When monoclinic LaAgSTe in P21/c ((010) in-plane biaxial strain of +1.6%, no out-of-plane cell relaxation) is calculated with LAK, the calculated smallest direct gap is 1.115 eV.

We ran PBE on orthorhombic Cs4HFBr2 in Cmmm (-3.6% biaxial strain parallel to (010)) and found that its calculated smallest direct gap is 3.579 eV.

When orthorhombic ordered GeSe0.5S0.5 in Pmc21 (+1.2% biaxial strain parallel to (001)) is calculated with HSE06@PBE, the calculated smallest direct gap is 1.846 eV. In experiments on unstrained GeSe0.5S0.5 (alloy, Pnma), the smallest direct gap is 1.38 eV (polarised absorption and photoreflectance).

When YSc2InN4 in I4/mmm (-2.4% uniaxial strain along [110]) is calculated with HSE06, the calculated smallest direct gap is 1.682 eV.

When cubic perovskite YAlO3 in Pm-3m is calculated with PBE, the calculated smallest direct gap is 3.485 eV.

We ran GW (G0W0 from LDA) on trigonal BaBrI in P3m1 and found that its calculated smallest direct gap is 5.720 eV. Experimentally, BaBrI (Pnma) has a band gap of 5.58 eV (measured exciton peak).

We ran PBE0@PBE on trigonal silver gold iodide Ag3AuI4 in P3m1 (-1% biaxial strain parallel to (0001)) and found that its calculated smallest direct gap is 2.537 eV.

When orthorhombic Si2N2O in Cmc21 (+2% [100] uniaxial strain) is calculated with GW (G0W0 from PBE), the calculated smallest direct gap is 6.801 eV.

When Ag2CO3 in P21/m (+2.4% shear strain between [100] and [010]) is calculated with HSE06@PBE, the calculated smallest direct gap is 2.586 eV.

When a freestanding sheet of ordered W0.5Mo0.5Te2 (uniaxial Δa/a_0 = +6% at fixed transverse dimensions, with a the shortest lattice vector) is calculated with HSE03, the calculated smallest direct gap is 1.078 eV.

When tetragonal RbPbI2Br in P4/mmm (under 2 GPa) is calculated with GW (G0W0 from PBE), the calculated smallest direct gap is 1.841 eV.

When HfZr3O8 in Pmm2 (+2% biaxial strain in the (010) plane) is calculated with optB88-vdW, the calculated smallest direct gap is 4.188 eV.

We ran r²SCAN on CdSe in P63/mmc and found that its calculated smallest direct gap is 0.547 eV. Measurements on CdSe (P63mc) find a band gap of 1.7 eV (300 K).

When monoclinic CsAuBr2Cl in Cm ((100) in-plane biaxial strain of +2%, no out-of-plane cell relaxation) is calculated with HSE06@PBE, the calculated smallest direct gap is 0.975 eV.

We ran HSE06 on monoclinic ordered ZrS0.5Se0.25Te1.25 in Pm (remark: doubtful: the step to a band edge, which was taken from another method's bands, may not hold here) and found that its calculated smallest direct gap is 0.538 eV.

When kyanite (Al2SiO5) in P-1 (+1.5% [001] uniaxial strain) is calculated with SCAN, the calculated smallest direct gap is 6.595 eV. As measured, unstrained Al2SiO5 (kyanite, P-1) has a band gap of 9.4 eV (300 K, normal-incidence specular reflectance).

We ran HSE06@PBE on tetragonal ordered CdS0.5Se0.5 in P-4m2 (+2% [100] uniaxial strain) and found that its calculated smallest direct gap is 1.470 eV.

We ran GW (G0W0 from PBEsol) on α-cristobalite SiO2 in P41212 (at 6 GPa) and found that its calculated smallest direct gap is 8.975 eV. As measured, SiO2 (P42/mnm) at ambient pressure has an optical gap of 8.75 eV (single crystal, 290 K, optical absorption threshold).

When trigonal BeZnSeTe in P3m1 (-1.5% biaxial strain parallel to (0001)) is calculated with GLLB-SC, the calculated smallest direct gap is 2.214 eV.

When orthorhombic ordered Na0.5Li0.5MgF3 in Amm2 ((100) in-plane biaxial strain of +2%, no out-of-plane cell relaxation) is calculated with PBEsol, the calculated smallest direct gap is 6.655 eV.

We ran PBE0@PBE on trigonal ordered W0.5Mo0.5STe in P3m1 and found that its calculated smallest direct gap is 2.585 eV.

We ran HSEsol on trigonal scandium yttrium nitride ScYN2 in P3m1 (fixed ScInN2 cell) and found that its calculated smallest direct gap is 4.012 eV.

We ran HSE06 on CSi2O6 in C2 and found that its calculated smallest direct gap is 8.425 eV.

We ran PBE on orthorhombic LiO3Cl in Pnma and found that its calculated smallest direct gap is 4.857 eV.

When HgZnS2 in P3m1 is calculated with HSE06@PBE, the calculated smallest direct gap is 1.248 eV.

When tetragonal HfSiC2 in P-4m2 is calculated with LAK, the calculated smallest direct gap is 0.259 eV.

When trigonal yttrium scandium gallium nitride YScGaN3 in P3m1 is calculated with GW (G0W0 from PBE), the calculated smallest direct gap is 2.652 eV.

We ran LDA on matlockite-type BaFBr in P4/nmm (+2.4% uniaxial strain along [110]) and found that its calculated smallest direct gap is 4.618 eV. Experimentally, unstrained BaFBr (P4/nmm) has an optical gap of 7.6 eV (excitation spectrum threshold).

We ran PBE0 on hexagonal cesium iodide CsI in P63/mmc (under 1 GPa) and found that its calculated smallest direct gap is 5.590 eV. In the lab, CsI (Pm-3m) at ambient pressure shows a band gap of 6.1 eV (300 K, Tl-activated scintillator).

When zinc-blende GaSb in F-43m (at 4 GPa) is calculated with GW (G0W0 from PBE), the calculated smallest direct gap is 0.973 eV. Measurements on GaSb (zincblende, F-43m) at ambient pressure find a band gap of 0.7 eV (300 K).

When tetragonal InBAl2N4 in P-42m is calculated with HSE06, the calculated smallest direct gap is 3.244 eV.

We ran PBE+D3 on orthorhombic indium aluminum phosphide InAl2P3 in Pmm2 (uniaxially strained by +3% along [010], zero transverse strain) and found that its calculated smallest direct gap is 1.463 eV.